{"compound": "NaFe2(SO3)2(OH)·H2O", "space_group": "P-1", "method": "r2SCAN+U+rVV10", "average electron effective mass [m_e]": 5.20}
{"compound": "In5Pd2La4", "space_group": "#10", "method": "r2SCAN", "unscreened plasma frequency [eV]": 3.17, "r.m.s. Fermi speed [×10⁵ m/s]": 4.04, "resistivity–mean free path product (ρλ) [×10⁻¹⁶ Ω m²]": 21.3, "lowest plasma frequency ω_p [eV]": 2.61, "maximum plasma energy ħω_p [eV]": 3.90, "ρλ product along the best axis [×10⁻¹⁶ Ω m²]": 15.7}
{"compound": "tellurium", "space_group": "#58", "method": "r2SCAN+rVV10", "volume [Å3/atom]": 33.1, "lab value": "Te (P3121): volume = 34.00 Å³/atom (diffraction)"}
{"compound": "CuMgAs2", "space_group": "#69", "method": "r2SCAN", "Re ε_r at 633 nm wavelength": -3.5, "imaginary part of the dielectric function at 633 nm": 8.0}
{"compound": "OsAsTe", "space_group": "#14", "system": "189Os Mössbauer spectrum", "method": "r2SCAN", "isomer shift δ at the Os site referred to the iridium-189 source [mm/s]": 0.84}
{"compound": "SrBa2Te3", "space_group": "#71", "method": "HSE06", "calculated min. direct gap [eV]": 2.75, "bandgap calculated with spin–orbit coupling (SOC) [eV]": 2.03, "calculated spin-orbit-corrected direct band-gap energy [eV]": 2.57}
{"compound": "Sr3SnN", "space_group": "Cmmm", "method": "r2SCAN+rVV10", "absorptive part of the interband relative permittivity at 3 eV": 11, "absorptive part of the interband relative permittivity at 5 eV": 5.1}
{"compound": "Zn7Cu", "space_group": "#187", "method": "r2SCAN", "worst-axis ρ_0λ [×10⁻¹⁶ Ω m²]": 12.1}